Computed values

Crystal & Space group & Theory & Remark & Formation energy from the elements [eV/atom] & experiment \\
\hline
Sn4S7O & P1 & r2SCAN & - & -0.52 & - \\
MgIn2O4 (magnesium indate) & Cmcm, #63 & MACE-MPA-0 (machine-learned potential) & - & -1.93 & - \\
RbLi2CuSe2 & I4mm, #107 & r2SCAN & - & -1.09 & - \\
AgHI2 & I4/mcm & PBEsol & - & -0.10 & - \\
WZn & P21/m, #11 & optB88-vdW & doubtful: it includes the strain energy of another functional's geometry & 0.21 & - \\
InAl6P4Sb3 & Cm & PET-OMat-S+D3(BJ) (machine-learned potential) & - & -0.27 & - \\
Na2ThBr2I4 & C2/m & r2SCAN & - & -1.72 & - \\
PbZnSnTe3 & Imm2, #44 & MACE-MPA-0 (machine-learned potential) & - & -0.28 & - \\
Pd3In & Pm-3m & LDA & - & -0.46 & Pd3In (I4/mmm): formation enthalpy = -212.6 kJ/mol (powder, 320 K, liquid-tin solution calorimetry) \\
Sb2SeSTe & Cc, #9 & PBEsol & - & -0.14 & - \\
Li3CrMo2O6 & C2/m & OFR2 & not the ground state; doubtful: it includes the strain energy of another functional's geometry & -1.99 & - \\
TiZrTa2Ge2 & I4mm, #107 & r2SCAN+SOC & - & -0.60 & - \\